Calculated properties

Within HSE06@PBE, an ultrathin sheet of HfSSe (P3m1, trigonal) (1 layer) is found to have an electron affinity χ of 4.66 eV.
GaAlIn₃P₅ (Cm, monoclinic) was studied in GFN1-xTB (tight binding), where its bulk elastic modulus equals 70 GPa.
Within MACE-MPA-0 (machine-learned potential), BiAgLi₂ (F4̄3m, cubic) is found to have a mean atomic volume of 19.9 Å³/atom. In experiments on it, the volume is 19.10 Å³/atom (diffraction).
Within LDA, an ultrathin sheet of tetradymite-type Sb₂SeTe₂ (2 layers) is found to have a VBM depth below vacuum of 5.01 eV.
Within r2SCAN, a neutral Mo-on-Ti antisite (site 2 of 2) in Ti3MoSi8 (Imm2) (36-atom cell) is found to have a density of states within about 0.4 eV of the Fermi energy of 0.403 states/eV per atom.
Within PET-MAD-S 1.6 (machine-learned potential), Cu₂Zn₃Ca (P6/mmm, hexagonal) is found to have an elastic-constant Debye temperature TD of 320.9 K.
Within PET-OMAD-S (machine-learned potential), a (112̄0) slab of MoNbN₂ (P6̄m2, hexagonal) (8.7 Å film) is found to have a surface energy per unit area of 2.39 J m⁻².
FePCl (Pmn2₁, orthorhombic) was studied in PBE, where its a-axis lattice constant equals 3.301 Å, its cell length b equals 5.172 Å and its lattice constant c equals 5.444 Å.
The (001) surface of NiO (Fm-3m) (6.1 Å film) was studied in PET-OMat-S (machine-learned potential) (remark: not the ground state), where its surface energy per unit area equals 0.93 J m⁻².
Neutral antisite Te on the Bi sublattice in a sheet of BiSrTe₂F (20-atom cell) was studied in r2SCAN, where its net μ_spin per cell equals 1 Bohr magnetons and its largest single-site spin moment (m_max) equals 0.259 Bohr magnetons.
BN (F4̄3m, cubic) was studied in LDA, where its mean atomic volume equals 5.7 Å³/atom. As measured, BN (F-43m) has a volume of 5.91 Å³/atom (diffraction).
Sb substituting for S (site 4 of 4) in ZrSnS4 (P3m1) (1 in 16) was studied in PBE+D3(BJ) (remark: doubtful: the moment doesn't fit the electron count, so bands are partly filled on this k-mesh), where its net μ_spin per cell equals 0.724 Bohr magnetons and its largest single-site spin moment (m_max) equals 0.137 Bohr magnetons.
Within PBEsol, a (112̄0) slab of In₃ScC₃ (P6̄m2, hexagonal) (3.8 Å film) is found to have a workfunction of 4.04 eV.
PtCoSi₂ (P2₁, monoclinic) was studied in PBE, where its density of states within about 0.2 eV of the Fermi energy equals 0.394 states/eV per atom.
Within PBE, AlYLiSi₂ (Imm2, orthorhombic) is found to have a ΔHf of -0.36 eV atom⁻¹.
Within PBE0@PBE, InAgS₂ (Fdd2, orthorhombic) (under -1% of biaxial strain in the (110) plane) is found to have a calculated maximum gap around the Fermi energy of 2.067 eV and a calculated gap between the highest occupied and lowest unoccupied levels of 2.067 eV. When unstrained InAgS2 (phase not stated) is measured, the band gap is 1.9 eV.